Simulation summary

Q: What does r2SCAN+U and HSE06 give for calcium chromate(V) [C2, #5] (remark: signs depend on the cell's orientation)?
A: The piezoelectric stress coefficient (e34) is 0.14 C/m² and the piezoelectric stress coefficient (e36) is 0.03 C/m².

Task: estimate the HSE06 + spin-orbit coupling result for electron carriers in Ag2MgScF7 (silver magnesium scandium fluoride) [Imm2, #44].
Answer: highest power factor over relaxation time (300 K) 3.3 ×10¹⁰ W/(m K² s), highest power factor over relaxation time (600 K) 9.0 ×10¹⁰ W/(m K² s) and highest power factor over relaxation time (900 K) 16 ×10¹⁰ W/(m K² s)

Q: What does r2SCAN+rVV10 give for dicalcium nitride [R-3m, #166]?
A: The highest mode slope is 9.4 cm-1/GPa, the highest mode Gruneisen parameter is 0.77, the least Gruneisen parameter of modes from 50 cm-1 is 0.6 and the bulk modulus is 35 GPa.
Measurements on Ca2N (R-3m) find a bulk modulus of 48.9 GPa (powder, synchrotron XRD in a diamond anvil cell without pressure medium).

Q: What does r2SCAN+rVV10 give for SrGdCuSe3 [Pnma] (remark: without LO-TO splitting)?
A: The highest zone-center phonon is 205 cm⁻¹.